First-principles data

According to HSE06, K2Tl3InBr6 (C2) has a V/N of 37.9 Å³/atom.
At the r2SCAN+rVV10 level, MnMo3S8 (R-3m) shows a V/N of 18.4 Å³/atom.
At the HSE06 level, TaP (Cmcm, #63) shows a V/N of 15.1 Å³/atom.
According to HSE06, Fr2MgZnI6 (P-3m1, #164) has a V/N of 42.8 Å³/atom.
At the r2SCAN level, CsNa2Au3Bi2 (R-3m, #166) shows a V/N of 30.8 Å³/atom.
At the r2SCAN level, SrBrCl (F-43m) shows a V/N of 31.2 Å³/atom.
According to optPBE-vdW, MoCo4 (I4/m, #87) has a V/N of 11.6 Å³/atom.
According to r2SCAN, CuAl2Ga3O8 (R3m, #160) has a V/N of 9.9 Å³/atom.
At the r2SCAN+D4 level, Cs2InCl5 (I4mm, #107) shows a V/N of 35.8 Å³/atom.
At the HSE06 level, ordered PdTe1.75Se0.25 (P3m1, #156) shows a V/N of 23.9 Å³/atom.
At the SCAN+rVV10 level, Sb2AsS2 (C2/m, #12) (at 3 GPa) shows a V/N of 22.7 Å³/atom. When Sb2AsS2 (C2/m) at ambient pressure is measured, the volume is 24.04 Å³/atom (diffraction).
At the N12 level, Cd3Zn2Se3Te2 (Cm) shows a V/N of 28.2 Å³/atom.
According to r2SCAN, LaNi4Ge (Cmmm, #65) has a V/N of 14.5 Å³/atom.
At the PBEsol level, BaGa2As2 (R-3m) shows a V/N of 25.5 Å³/atom. Measurements on BaGa2As2 (P21/c) find a volume of 25.62 Å³/atom (200 K, diffraction).
According to MACE-MPA-0 (machine-learned potential), Sc3Al3P2O6 (C2/m) has a V/N of 12.9 Å³/atom.
According to optB88-vdW, ordered HfSe0.75S1.25 (P3m1, #156) has a V/N of 23.5 Å³/atom.